PBEsol gives wurtzite-derived Mg2SbN3 (Cmc21) (-2.4% uniaxial strain along [001]) a lowest optical-branch frequency at the BZ center (negative for an imaginary mode) of 137.0 cm^-1, a lattice thermal conductivity (κ_xx + κ_yy + κ_zz)/3 at room temperature of 35.29 W/m-K and a mean phonon thermal conductivity κ_ph at room temperature, excluding phonon-isotope scattering of 36.49 W/m-K. r2SCAN-L gives Al2RhTi (I4/mmm, no. 139) (at 4.5 GPa) an average volume per atom of 14 Å³ per atom. HSE06 predicts that Cu3Si2 (R-3m, no. 166) (applied [0001]–[1-100] shear of +2.25%) has a calculated electronic band gap of 0.0 eV. r2SCAN predicts that Be2Cd2MgTe5 (I-4m2, no. 119) (applied [001]–[110] shear of +2.25%) has an E_strained − E_unstrained of 1.076 meV atom⁻¹ and a tangential stress of 0.516 GPa. LDA gives Al2ScRhS6 (R-3, no. 148) a m_e* of 1.15 m₀. PET-OMat-S (machine-learned potential) gives ordered In0.2Ga0.8As (Imm2, no. 44) a heat of formation of -0.3 eV per atom. HISS gives LiRhAl2 (Fm-3m) an average volume per atom of 13 Å³ per atom. As measured, it has a volume of 13.35 Å³/atom (diffraction). r2SCAN gives BaSr2Ga3Sn3H3 (R3) (remark: doubtful) a m_e* of 0.26 m₀.